DFT results

formula; symmetry; case; method; remark; result; lab value
sodium carbide; Immm; -; PET-OMat-S (machine-learned potential); -; total energy with respect to the I41/acd structure -1.210 meV/atom; -
PdCuSn4; P4/mmm; -; DFT (PBEsol); -; volume per atom 22 Å³/atom; -
EuAuBi; P6_3/mmc; in the EuCuBi lattice; DFT (PBEsol); -; net spin moment 2.3 Bohr magnetons per atom; -
Y3LuC3; Cc; -; DFT (r2SCAN); -; enthalpy of formation -0.5 eV/atom; -
HfMnRhFe; P4_222; -; mBEEF; doubtful: it includes the strain energy of another functional's geometry; enthalpy of formation -0.4 eV/atom; -
Nb2Co2SiGe; P-4m2; -; DFT-LDA; -; computed electronic band gap 0.9 eV; -
Cd3Hg2S4Se; I-4m2; -; revTPSS; doubtful: the gap is so narrow that the bands may be inverted; electron band mass 0.05 mₑ; -
Pb2H2Cl4; P2_1/c; -; rVV10; -; computed electronic band gap 0.6 eV; -
BaRhPb3; I4mm; -; BEEF-vdW; -; density of states within about 0.2 eV of the Fermi energy 0.516 states/eV per atom; -
Co4CdIn3; P4/mmm; in the Co4ZnIn3 lattice; DFT-LDA; -; density of states within about 0.2 eV of the Fermi energy 0.597 states/eV per atom; -
CoPdS3; R3c; -; PET-OMAD-S (machine-learned potential); -; "single-crystal elastic constant C44 58.43 GPa; polycrystalline Poisson's ratio ν (Hill average) 0.336; isotropic aggregate VP 5.925 km s⁻¹; transverse acoustic velocity vT in polycrystalline form 2.945 km s⁻¹; Debye temperature from elastic constants 397.1 K"; -
strontium orthoplumbate; I4/mmm; -; hybrid DFT (HSE06); -; enthalpy of formation -2.0 eV/atom; Sr2PbO4 (Pbam): formation enthalpy = -2.317 eV/atom (powder, 298.15 K, isoperibol solution calorimetry in 6M HCl)